Computed values

- KCu4AsS4 (P21, monoclinic): B3LYP (remark: it relaxed far from the starting structure) formation energy per atom -0.53 eV atom⁻¹
- β-dimolybdenum nitride: r²SCAN+rVV10 formation energy per atom -0.37 eV atom⁻¹; vs observed: formation enthalpy -81.9 kJ/mol (at 298 K, by combustion calorimetry)
- Bi6Cu3S10I (Pnma): vdW-DF-cx formation energy per atom -0.37 eV atom⁻¹
- orthorhombic neodymium ferrite: r²SCAN+rVV10 formation energy per atom -2.81 eV atom⁻¹; vs observed: formation enthalpy -1360 kJ/mol (compiled experimental thermochemistry)